rVV10 predicts that C$_{18}$H$_{10}$S$_{4}$ [P$\bar{1}$] (pressure: 6 GPa) has a calculated band-gap energy of 0.49 eV.

evGW0@PBEsol gives Cd$_{2}$AlNS$_{2}$ [Cmc2$_{1}$] a calculated minimum vertical band gap of 2.608 eV.

PBEsol predicts that D03 Fe$_{3}$Al has a formation energy from the elements of -0.19 eV/atom. Measurements on Fe3Al (Fm-3m) find a formation enthalpy of -78 kJ/mol (assessed experimental data).

r²SCAN+rVV10 predicts that NiN$_{4}$H$_{6}$O$_{4}$ [C2/m] (pressure: 2 GPa) has an atomic volume of 7.9 A^3/atom.

r²SCAN+D3(BJ) gives InGa$_{7}$Se$_{7}$S [P3m1] ((0001)-plane biaxial strain: +3%, cell clamped out of plane) a directionally averaged hole effective mass (harmonic mean) of 0.307 m₀, a strain-induced change in total energy of 15.93 meV/atom and a mean biaxial stress (tension positive) of 3.340 GPa.

HSE06+D3(BJ) gives HfSnS$_{2}$Te$_{2}$ [P$\bar{3}$m1] an average DOS within approximately ±0.2 eV of the Fermi level of 0.135 states/eV per atom.

PET-OMAD-S (machine-learned potential) predicts that Sr$_{10}$N$_{4}$SeS$_{3}$ [P1] has a formation energy from the elements of -1.26 eV/atom.

SevenNet-0 (machine-learned potential) predicts that Pt$_{8}$Al [I4/mmm] ([001] axis strained by -3%, remaining dimensions unchanged) has a strain-induced change in total energy of 10.20 meV/atom and a uniaxial stress (tension positive) of -7.101 GPa.